tetragonal ReNi4 (I4/m)
functional: SevenNet-0 (machine-learned potential)
bulk modulus: 246 GPa

rhombohedral Ba2SrP2O8 (R-3m)
functional: RPA@r2SCAN
formation energy: -3.2 eV/atom

monoclinic C6H18Cl4P2Si (P21/c)
functional: r2SCAN+D3(BJ)
volume: 11 Å³/atom
measured: volume 11.17 Å³/atom (120 K, diffraction)

K2LaNb5O15 (P4/mbm), -1.2% biaxial strain in the (001) plane
functional: HSE06
mean electron effective mass: 0.71 m_e

tetragonal Pb6CdSe7 (I4/mmm)
functional: PET-OMat-S (machine-learned potential)
bulk modulus: 41 GPa

orthorhombic ScIn2Ga2N5 (Imm2)
functional: mTASK
hole mass (harmonic mean over directions): 0.640 m_e

cubic RbPbRhF6 (F-43m), P = 6 GPa
functional: PBEsol+DMFT
largest lasting moment of a d shell in the paramagnet: 0.027 μB
largest instantaneous moment of a d shell: 0.823 μB

triclinic GaNbO4 (P1), P1-ordered, unlike-pair fraction 59%
functional: MACE-MPA-0 (machine-learned potential)
formation energy: -2.4 eV/atom

monoclinic Ge2TeS3 (C2), [010] axis strained uniaxially by -1%
functional: r2SCAN
mean electron effective mass: 0.69 m_e

hafnon (HfSiO4), [001] axis strained uniaxially by +0.5%
functional: AM05
remark: doubtful
mean electron effective mass: 3.02 m_e

tetragonal ScRu2Sb2 (I4/mmm)
functional: r2SCAN
formation energy: -0.3 eV/atom

tetragonal SiH8 (I-4m2)
functional: MS1
calculated smallest direct gap: 7.967 eV

Sc2NiB4 (Ibam)
functional: r2SCAN
density: 3.543 g/cm³
mean distance to the nearest neighbour: 1.851 Å
lattice constant a: 7.561 Å
lattice constant b: 9.808 Å
lattice constant c: 4.850 Å
mean distance from the B site to its first shell of neighbours: 1.550 Å

YAgCuSn (F-43m)
functional: PBEsol
bulk modulus: 93 GPa

tetragonal SrLi2O2 (I41/amd)
functional: PBEsol
volume: 13 Å³/atom

tetragonal Mg5Zr4 (I4/mmm), biaxially strained by +1% in the (110) plane
functional: MACE-MPA-0 (machine-learned potential)
energy relative to the unstrained cell: 1.027 meV/atom
mean in-plane stress, positive in tension: 0.706 GPa